Mo3WN4 (P-3m1), biaxially strained by +2% in the (0001) plane, cell otherwise fixed | TPSS | N(E) within ~0.2 eV of E_F: 0.388 states/eV per atom
AlTiO3 (R3c) | SevenNet-l3i5 (machine-learned potential) | C44: 76.45 GPa
PdPtSi2 (Pmn21), +0.8% [100] uniaxial strain | PBEsol | distance from Pd to its farthest first-shell neighbor: 2.895 Å | mean transverse strain ε_trans: -0.309 %
Li4OI2, freestanding sheet, +0.75% in-plane biaxial strain | HSE06 | VBM depth below vacuum: 6.68 eV
InCuAsCl (R3m) | PBE+D3(BJ) | volume per atom: 19.9 Å³ per atom
MoWS2Se2 (P-6m2), [1-100] axis strained by +1%, remaining dimensions unchanged | GFN1-xTB (tight binding) (remark: doubtful: it relaxed to a cell whose proportions differ from the given one's by over 8%) | computed direct band gap: 0.469 eV [observed: MoWS2Se2 (alloy, P63/mmc): optical gap = 1.74 eV (nanostructure, UV-Vis absorbance)]
MgCu2O4 (I41/a), at 3 GPa | WC | m_e*: 2.00 mₑ
cubic sodium sulfide | GW (G0W0 from PBE) | computed electronic band gap: 4.17 eV
AlGa2In2As5 (R3m), [11-20] axis strained by +1%, remaining dimensions unchanged | PBEsol | average nearest-neighbour interatomic distance: 2.492 Å | shortest As nearest-neighbour distance: 2.448 Å | distance from As to its farthest first-shell neighbor: 2.642 Å
TiSO5 (Pnma), biaxially strained by -0.8% in the (100) plane | PBE | ΔE vs. the undeformed cell: 1.143 meV/atom | average in-plane normal stress (+ tensile, − compressive): -1.293 GPa
TaCu3As2I2 (Cmm2) | PBE (remark: doubtful) | m_e*: 1.32 mₑ
tantalum dioxide (TaO2) (Pa-3) | rVV10 | N(E) within ~0.4 eV of E_F: 0.832 states/eV per atom